Calculated properties

Within r²SCAN+rVV10, CsIn4AlTe8 (space group C2/m, no. 12) is found to have an E_f of -0.55 eV atom⁻¹.

Within r²SCAN, LaRu3Si2 (space group P6/mmm) is found to have a calculated band-gap energy of 0.00 eV. In the lab, LaRu3Si2 (phase not stated) shows a band gap of 0 eV (a metal, no gap).

cubic Na3PS4 was studied in r²SCAN+rVV10, where its magnetization M equals 0.00 μB per atom.

Within HSE06, cubic perovskite CsHgF3 (space group Pm-3m) is found to have a calculated minimum direct band gap of 4.85 eV.

Hf6RuAl2 (space group P-62m) was studied in PET-MAD, quasi-harmonic to first order (on a structure that the potential relaxed and DFT didn't), where its mean linear thermal expansivity at room temperature calculated with a machine-learned force field (MLFF) equals 6.8 ppm/K, its average coefficient of linear thermal expansion between 300 and 1000 K from a machine-learned interatomic potential equals 7.0 ppm/K, its average Grüneisen parameter at room temperature from a machine-learning potential equals 1.13, its MLIP-predicted coefficient of thermal expansion αa at room temperature equals 5.7 ppm/K, its coefficient of thermal expansion in the b direction at room temperature calculated with a machine learning interatomic potential equals 5.7 ppm/K and its axial thermal expansivity (1/c)(dc/dT) at room temperature from an ML potential equals 9.0 ppm/K.

Within r²SCAN+rVV10, KSnSb (space group P63mc, no. 186) is found to have a volume of 35.9 Å³ per atom. In experiments on it, the volume is 35.89 Å³/atom (diffraction).

Within r²SCAN's bands with HSE06's correction to the gap (without spin-orbit coupling), ZnScGaO4 (space group R3m, no. 160) (temperature: 300, carriers: electrons, doping: 19) is found to have a calculated band gap of the band structure used of 4.20 eV.

Ta2AlC (space group P-3m1, no. 164) was studied in r²SCAN, where its volumetric mass density equals 11.46 g cm⁻³, its formation energy ΔEcp relative to the most competing phases equals 171 meV/atom, its cohesive energy equals 7.21 eV atom⁻¹ and its electronic density of states at the Fermi level N(EF) equals 0.55 per eV per atom. In experiments on Ta2AlC (P63/mmc), the density is 11.82 g/cm³ (theoretical density from lattice parameters).

BaZnSb2 (space group I4/mmm, no. 139) was studied in r²SCAN+rVV10, where its solar absorption efficiency of a flat surface equals 54 %, its plasmonic figure of merit −ε′/ε″ at 633 nm equals 0.00, its reflectivity at 633 nm equals 27 %, its luminous transmittance in daylight (10 nm film) equals 51 %, its ΔR between polarizations at 633 nm equals 11 points and its second-largest principal plasma energy ħω_p as a fraction of the largest equals 1.

Within r²SCAN, Cs2LaAcO4 (space group P-3m1, no. 164) (remark: without LO-TO splitting) is found to have a highest phonon wavenumber at q = 0 (without LO–TO splitting) of 416 cm-1.

RhCd2 (space group P4/mmm, no. 123) was studied in anisotropic Eliashberg theory in PBEsol, where its anisotropic Eliashberg Tc equals 0.0 K.

Within optB86b-vdW, InNbS2 (space group P-6m2, no. 187) is found to have a volume of 20.8 Å³ per atom.